Li2VO2 (C2/m); PBEsol; V/N: 8.5 A^3/atom
CuPtW6 (Pm-3); PET-OMat-S (machine-learned potential); V/N: 15.6 A^3/atom
defect chalcopyrite mercury indium selenide; PET-MAD-S 1.6+D3(BJ) (machine-learned potential); V/N: 28.6 A^3/atom [observed: volume 28.00 Å³/atom (diffraction)]
beta-potassium bismuth sulfide; LDA; V/N: 25.9 A^3/atom [observed: volume 27.18 Å³/atom (293 K, diffraction)]
Co2GeSi (P21), +0.75% uniaxial deformation along [100]; MACE-MPA-0+D3(BJ) (machine-learned potential); V/N: 11.2 A^3/atom
Pt3ZnO4 (Pm-3n); PBE; V/N: 12.2 A^3/atom
Mo2WTa (P2/m); PBE; V/N: 16.4 A^3/atom
antiperovskite MgCNi3, P = 3 GPa; PBE; V/N: 11.0 A^3/atom
Hf2ZrS4Se2 (P3m1), -0.5% (0001) biaxial strain; PBE+D3(BJ); V/N: 22.3 A^3/atom
calcium metatantalate (CaTa2O6) (Fm-3m); SevenNet-0 (machine-learned potential); V/N: 13.9 A^3/atom [observed: CaTa2O6 (Pnma): volume 12.41 Å³/atom (diffraction)]
CdZnO2 (P4/mmm); LDA; V/N: 11.2 A^3/atom
tungsten triselenide (WSe3) (P4/nmm); GFN1-xTB (tight binding); V/N: 31.4 A^3/atom